formula, space group, theory, volume [Å³ per atom], measured
monoclinic C10H14N2O8P2Zn2, P2_1/c, r2SCAN+rVV10, 10, "volume = 10.66 Å³/atom (293 K, diffraction)"